- WSSe [Imm2], sheet, 1 layer: PBE electron affinity (EA) 3.6 eV
- CuPt-ordered GaAlAs2: HSE06@PBE theoretical Eg (direct) 1.324 eV
- tetragonal Ta2NbB2 [P4/mbm]: PET-OMat-S (machine-learned potential) Debye temperature derived from elastic moduli 504.3 K
- (100) orthorhombic ZnSiN2 surface [Pna21], thickness t = 5.3 Å: PBE+D3(BJ) VBM depth below vacuum 5.3 eV
- hexagonal InGaSe2 [P63mc]: optB88-vdW theoretical Eg (direct) 0.370 eV
- trigonal PtNi2 [P-3m1], Pt(Ni)^{0} defect, cell size N_atoms = 27: PBE average nearest-neighbor outward relaxation at the defect site 0.040 Å, maximum displacement of a host atom from its unrelaxed position 0.088 Å
- ε-InSe [P-6m2], 2D sheet, 2L: HSE06@PBE theoretical band gap 1.6 eV [experiment: InSe (P-6m2): optical gap = 1.9 eV (film, 2 layers, 300 K, photoluminescence)]
- (010) orthorhombic Hf4CN surface [Cmmm], thickness t = 15.2 Å: r2SCAN+rVV10 work function 3.6 eV
- monoclinic InAlBN3 [Cm], V(N)^{0} defect (site 5 of 6), pure-element reservoirs, 36-atom supercell: PBEsol ΔEf 3.8 eV
- (010) monoclinic TiIrSi2 surface [P21/m], thickness t = 4.0 Å: PBE work function 4.7 eV
- Cd2HgZn2S5 [Cm]: PBEsol cell volume per atom 23 Å³/atom
- (11-20) trigonal Ga2AlAs3 surface [P3m1], thickness t = 4.0 Å: PET-OMat-S (machine-learned potential) surface formation energy 0.5 J m-2
- sinoite (Si2N2O), (010) slab, thickness t = 11.0 Å: PBE electron affinity (EA) 3.0 eV
- (111) Pd surface, thickness t = 6.7 Å: PBEsol density of states within about 0.2 eV of the Fermi energy 2.439 states/eV per atom
- tetragonal K2AlInTe4 [I-42m]: LDA formation enthalpy -0.7 eV/atom
- monoclinic Ru2Rh [C2/c]: LDA density of states within about 0.2 eV of the Fermi energy 0.835 states/eV per atom
- MgRh, slab cut parallel to the (110) plane, about 11 Å thick, with iridium in place of the outermost rhodium: WC density of states within about 0.2 eV of the Fermi energy 0.943 states/eV per atom
- rhombohedral Hg3Al2S6 [R3], Mg(Al) defect (site 1 of 2), site fraction 1/6: TPSS (remark: doubtful: it includes the strain energy of another functional's geometry) substitutional energy 0.6 eV
- tetragonal CrN [I4/mmm], C(N) defect, site fraction 1/16: PBEsol lattice parameter along the a axis 2.878 Å, cell parameter along the c axis 4.066 Å, avg. dopant–NN distance (6 neighbors) 1.989 Å, ΔV_atom/V_atom -0.306 %
- WMo3N4 [P-6m2], O substituting for N (next to 3 Mo and 3 W), 25% O: LAK density of states within about 0.4 eV of the Fermi energy 0.424 states/eV per atom
- (11-20) rhombohedral Ti2CN surface [R-3m], thickness t = 6.0 Å: PBEsol work function 3.8 eV
- cubic AuCd3 [Pm-3m]: PBE density of states within about 0.4 eV of the Fermi energy 0.243 states/eV per atom
- (010) orthorhombic CoNiSi2 surface [Pmn21], thickness t = 15.5 Å: PBEsol work function 5.0 eV
- (0001) hexagonal Na3P surface [P63/mmc], thickness t = 8.8 Å: PBE+D3(BJ) VBM depth below vacuum 2.7 eV
- monoclinic Pb2SnGeS4 [Pm], 2D sheet, layer number N = 1: rev-vdW-DF2 cleavage energy Ecl 0.6 J m-2
- (11-20) rhombohedral Al4AsSb3 surface [R3m], thickness t = 10.7 Å: PBEsol electron affinity (EA) 4.5 eV
- KH [Fm-3m], (110) surface, 15.9 Å film: PBEsol slab thickness between the outermost nuclei 13.72 Å, separation of the closest pair of atoms 2.677 Å
- B2 AuMg [Pm-3m], (110) surface, 4.6 Å film: PBE+D3(BJ) (remark: doubtful: it includes the strain energy of another functional's geometry) surface formation energy 1.3 J m-2
- orthorhombic SnPbGe2 [Pmm2], In(Sn) defect, doped with 12.5% indium: PBEsol density of states within about 0.4 eV of the Fermi energy 0.244 states/eV per atom
- cubic ZnS, H(i)^{0} defect, cell size N_atoms = 32: LDA maximum displacement of a host atom from its unrelaxed position 0.579 Å
- CaBi2 [Cmcm], (001) surface, 4.5 Å film: PBEsol (remark: doubtful) density of states within about 0.2 eV of the Fermi energy 0.793 states/eV per atom
- In5P4As [Cm], neutral Cu interstitial, 30-atom cell: PBEsol maximum displacement of a host atom from its unrelaxed position 0.095 Å